At the r2SCAN level, SnZnAuTi (space group #47) shows a V/N of 17 Å3/atom.

According to N12, BaPbTi2O6 (space group Pmm2) has a V/N of 13 Å3/atom.

At the LDA level, CuV3Ta2 (space group #166) shows a V/N of 14 Å3/atom.

According to r2SCAN, HgCd2Se3 (space group #156) has a V/N of 29 Å3/atom.

According to r2SCAN, AgTi6Ge (space group #187) has a V/N of 16 Å3/atom.

At the SCAN level, tiemannite (mercury selenide) ((111) in-plane biaxial strain of -2%) shows a V/N of 28 Å3/atom. In experiments on unstrained HgSe (F-43m), the volume is 28.07 Å³/atom (diffraction).

At the SevenNet-l3i5 (machine-learned potential) level, Mo4TiNb (space group #65) shows a V/N of 16 Å3/atom.

According to PET-OMat-S (machine-learned potential), HgPbSe2 (space group Pmc21) has a V/N of 35 Å3/atom.

At the HSE12+SOC level, Ga3Pd2Ca (space group #191) shows a V/N of 18 Å3/atom.

At the MACE-MPA-0 (machine-learned potential) level, Rh9V2Hf (space group #164) ((0001) in-plane biaxial strain of +0.8%) shows a V/N of 15 Å3/atom.

At the BEEF-vdW level, HfNbCN (space group P4/mmm) shows a V/N of 12 Å3/atom.

At the HSE06 level, ZnBa2Ge (space group #160) shows a V/N of 39 Å3/atom.